crystal & space group & case & method & remark & result & lab value \\
\hline
MgCdZn2Te4 & P-4m2 & - & DFT (PBE) & - & Debye characteristic temperature from elastic data 190.7 K & - \\
Al4B3P7 & Cm, No. 8 & (001)-plane biaxial strain: -0.5% & RPBE & - & calculated band gap E_g 0.89 eV & - \\
TiSnPb2O6 & P4/mmm, No. 123 & - & DFT (PBE) & - & electron effective mass m* 0.30 m_e & - \\
ZnO & P6_3mc, No. 186 & - & DFT (PBEsol) & - & heat of formation -1.49 eV per atom & ZnO (wurtzite, P63mc): formation enthalpy = -83.17 kcal/mol \\
beta-Si3N4 & - & under 9 GPa & GFN1-xTB (tight binding) & - & electron effective mass m* 1.23 m_e & Si3N4 (amorphous): electron mass = 0.5 m_e (film, approximate value) \\
TiWNb2O8 & Pm, No. 6 & - & r2SCAN+rVV10 & doubtful: it includes the strain energy of another functional's geometry & heat of formation -2.68 eV per atom & - \\
wurtzite AlN & P6_3mc, No. 186 & ε_[11-20] = +2%, uniaxial & r2SCAN meta-GGA & - & cell volume per atom 10.5 Å^3/atom & unstrained AlN (P63mc): volume = 10.43 Å³/atom (diffraction) \\
elpasolite Cs2LiLaCl6 & Fm-3m & - & DFT-LDA & doubtful & hole eff. mass (directional harmonic avg.) 1.724 m_e & - \\
GaCoNa2O4 & C2/m, No. 12 & ε_[010] = +0.8%, uniaxial & HSE03 & - & calculated E_g^dir 4.145 eV & - \\
NbCs3O8 & I-42m, No. 121 & - & revTPSS & - & electron effective mass m* 2.26 m_e & - \\
InB3O6 & C2, No. 5 & - & MACE-MPA-0 (machine-learned potential) & - & lowest q = 0 optical phonon frequency ν_opt (minus sign if imaginary) 123.0 cm^-1 & - \\
Mn3O4 & Fdd2, No. 43 & - & DFT (PBEsol) & - & maximum site-projected spin moment 3.554 μ_B & Mn3O4 (hausmannite, I41/amd): ordered moment = 3.05 μB (for Mn, 29 K, octahedral B site) \\